When TaNbC (space group P3m1) is calculated with rSCAN (remark: doubtful: the k-mesh, or the interpolation on it, may be too coarse), the density of electronic states g(E) within roughly 0.2 eV on either side of the Fermi level is 0.233 states/eV per atom.
When PtAu (space group P-6m2) (+2.25% biaxial strain in the (0001) plane) is calculated with DFT-PBEsol, the cell length a is 2.846 Å, the unit cell dimension c is 4.661 Å, the density is 19.92 g/cm^3, the ⟨d<sub>NN</sub>⟩ is 2.846 Å, the distance from gold to the closest atom in its first coordination shell is 2.846 Å and the longest center-to-vertex distance in the Au coordination polyhedron is 2.851 Å.
When magnesium monosulfide (space group P6<sub>3</sub>mc) is calculated with PBE+D3, the atomic volume is 23.0 Å^3/atom. In experiments on MgS (Fm-3m), the volume is 17.61 Å³/atom (diffraction).
We ran PBE+D3(BJ) on SiAsCl (space group Ima2) (remark: doubtful) and found that its m<sub>h</sub>* (harmonic average over directions) is 1.775 m₀.
We ran DFT-PBEsol on an ultrathin sheet of ordered TiTe<sub>1.5</sub>S<sub>0.5</sub> (in-plane ε<sub>xx</sub> = ε<sub>yy</sub> = +3%) (remark: doubtful) and found that its density of electronic states g(E) within roughly 0.2 eV on either side of the Fermi level is 0.515 states/eV per atom.
When a two-dimensional structure of In2SSeTe is calculated with DFT-PBEsol (remark: doubtful), the work function φ is 5.54 eV.
When hexagonal close-packed aluminium is calculated with DFT-PBE, the lowest Γ-point phonon frequency excluding acoustic modes (imaginary reported as negative) is 139.5 cm^-1.
We ran MACE-MPA-0 (machine-learned potential) on MgHgPb<sub>3</sub>Te<sub>5</sub> (space group R3m) (at p = 4 GPa) and found that its atomic volume is 29.8 Å^3/atom.
We ran r2SCAN+rVV10 on CuPb<sub>2</sub>TeO<sub>6</sub> (space group I4/m) (biaxial ε<sub>∥</sub> = +2%, (001) plane) and found that its atomic volume is 12.9 Å^3/atom.
When SnCdS<sub>2</sub> (space group P4/mmm) is calculated with MACE-MPA-0 (machine-learned potential), the lowest Γ-point phonon frequency excluding acoustic modes (imaginary reported as negative) is 26.87 cm^-1.
When AlB2-type vanadium diboride is calculated with MS2, the density of electronic states g(E) within roughly 0.2 eV on either side of the Fermi level is 0.394 states/eV per atom and the average v<sub>F</sub> is 5.054 10⁵ m/s.
When LiNa<sub>2</sub>ClBr<sub>2</sub> (space group P3m1) ((0001) plane strained biaxially by -3%, remaining dimensions unchanged) is calculated with GW (G₀W₀@LDA), the computed direct band gap is 6.673 eV.
When Sc<sub>2</sub>BaB<sub>2</sub>O<sub>7</sub> (space group R32) is calculated with DFT-PBE, the atomic volume is 18.0 Å^3/atom.
We ran DFT-r2SCAN on ordered Sc<sub>0.5</sub>Al<sub>0.5</sub>N (space group Cm) (ε_[001] = +1.5%, uniaxial) and found that its longest center-to-vertex distance in the Sc coordination polyhedron is 2.168 Å and its average strain perpendicular to the loading direction is -0.461 %.
We ran PET-OMAD-S (machine-learned potential) on Ni<sub>3</sub>Zr<sub>3</sub>Sb<sub>4</sub> (space group I-43d) (at p = 2.5 GPa) (remark: without LO-TO splitting) and found that its highest Γ-point phonon frequency is 288 cm^-1.
When CuZnInSb2 (space group Pmmm) (at 3 GPa) is calculated with DFT-r2SCAN, the atomic volume is 21.9 Å^3/atom.
We ran DFT-PBEsol on Mg2CdZn3O6 (space group R3) (+2.4% uniaxial strain along [0001]) and found that its average strain perpendicular to the loading direction is -0.764 %.
When GaIn<sub>6</sub>P<sub>5</sub>As<sub>2</sub> (space group I4mm) (biaxial ε<sub>∥</sub> = +1.6%, (001) plane) is calculated with PET-OMat-S (machine-learned potential), the elastic strain energy is 4.479 meV/atom and the mean in-plane normal stress in the tension-positive convention is 2.011 GPa.
We ran PBE+D3(BJ) on Sb<sub>2</sub>Se<sub>2</sub>Te (space group R-3m) (biaxial ε<sub>∥</sub> = +3%, (0001) plane) and found that its elastic strain energy is 11.88 meV/atom and its mean in-plane normal stress in the tension-positive convention is 2.214 GPa.
When Co<sub>6</sub>TaGe<sub>6</sub> (space group P6/mmm) is calculated with DFT-r2SCAN, the density of electronic states g(E) within roughly 0.4 eV on either side of the Fermi level is 0.577 states/eV per atom.
We ran PET-OMat-S (machine-learned potential) on CuMg (space group Pm-3m) (remark: without LO-TO splitting) and found that its highest Γ-point phonon frequency is 235 cm^-1.
When cubic perovskite calcium metastannate (space group Pm-3m) (at p = 4 GPa) is calculated with DFT (LDA), the computed direct band gap is 2.948 eV.
When ZrHfCs<sub>4</sub>I<sub>12</sub> (space group R-3m) (biaxial ε<sub>∥</sub> = +2%, (10-10) plane) is calculated with DFT-PBEsol, the atomic volume is 43.8 Å^3/atom.
We ran GW (G₀W₀@PBE) on cubic perovskite strontium titanium trioxide and found that its computed E<sub>gap</sub> is 3.31 eV. In the lab, it shows a band gap of 3.2 eV (bulk).
We ran revPBE on Mn<sub>4</sub>WVCr<sub>2</sub> (space group R-3m) (biaxial ε<sub>∥</sub> = +2.25%, (0001) plane) and found that its density of electronic states g(E) within roughly 0.2 eV on either side of the Fermi level is 1.365 states/eV per atom.
We ran DFT-PBEsol on WNbO4 (space group Cmmm) and found that its longest center-to-vertex distance in the O coordination polyhedron is 2.068 Å.
We ran PET-OMAD-S (machine-learned potential) on Sn<sub>2</sub>CGe (space group R3m) and found that its atomic volume is 21.6 Å^3/atom.
When PbAl2HfO6 (space group R32) is calculated with DFT-PBEsol, the computed direct band gap is 3.134 eV.
When CuNi3In2 (space group P-6m2) (-1% biaxial strain in the (0001) plane) is calculated with SevenNet-l3i5 (machine-learned potential), the atomic volume is 15.8 Å^3/atom.
We ran HSEsol on Cr<sub>2</sub>GaCuSe<sub>6</sub> (space group R3) (uniaxially strained by +1% along [0001], zero transverse strain) and found that its computed E<sub>gap</sub> is 0.00 eV.
We ran DFT-PBE on tetragonal perovskite lead(II) titanate (remark: doubtful: it relaxed to a cell whose proportions differ from the given one's by over 8%) and found that its lowest Γ-point phonon frequency excluding acoustic modes (imaginary reported as negative) is 99.69 cm^-1.
We ran HSE06@PBE on caesium lead chloride (space group R3m) and found that its computed direct band gap is 2.484 eV.